ZrHf3N4 (space group Pm-3m) | r2SCAN meta-GGA | calculated band gap: 0.0 eV
SrMg2Sb2 (space group P-3m1), +2% biaxial strain in the (0001) plane | WC | calculated band gap: 0.7 eV
ScAlN2 (space group P4/mmm), +1.2% [110] uniaxial strain | mBJ | calculated band gap: 1.7 eV
HgF2 (space group Fm-3m) | GW (G₀W₀@PBE) | calculated band gap: 2.6 eV
YSeH (space group P-6m2), +0.8% [11-20] uniaxial strain | GW (G₀W₀@PBE) | calculated band gap: 2.3 eV
B2 MgAu (space group Pm-3m), -1.6% [001] uniaxial strain | DFT (PBEsol) | calculated band gap: 0.0 eV
rutile osmium dioxide, biaxial ε∥ = +1%, (001) plane | DFT (PBEsol) | calculated band gap: 0.0 eV
LaRu2 (space group P6/mmm) | PW91 | calculated band gap: 0.0 eV [experiment: LaRu2 (Fd-3m): band gap 0 eV (a metal, no gap)]
AlBP2 (space group P-4m2), pressure: 5 GPa | DFT (PBEsol) | calculated band gap: 0.4 eV
LiPN2 (space group I-42d), pressure: 20 GPa | GW (G₀W₀@PBE) | calculated band gap: 5.2 eV
ScInN2 (space group P3m1) | RPBE | calculated band gap: 1.4 eV
purple plague (AuAl2), pressure: 2.5 GPa | DFT (PBEsol) | calculated band gap: 0.0 eV [experiment: AuAl2 (Fm-3m) at ambient pressure: band gap 0 eV (a metal, no gap)]
hcp zinc, pressure: 15 GPa | r2SCAN meta-GGA | calculated band gap: 0.0 eV [experiment: Zn (P63/mmc) at ambient pressure: band gap 0 eV (a metal, no gap)]
LiI (lithium iodide) (space group Pm-3m) | GW (G₀W₀@PBE) | calculated band gap: 3.4 eV [experiment: LiI (Fm-3m): optical gap 5.94 eV (lowest exciton peak)]
CdZnSe2 (space group P-4m2) | PBE0 | calculated band gap: 2.3 eV [experiment: CdZnSe2 (alloy, F-43m): band gap 2.1 eV (experimental value quoted from Adachi's 2009 compilation)]
zinc-blende cadmium selenide (space group F-43m) | r2SCAN meta-GGA | calculated band gap: 1.0 eV [experiment: band gap 1.7 eV (zincblende, 300 K)]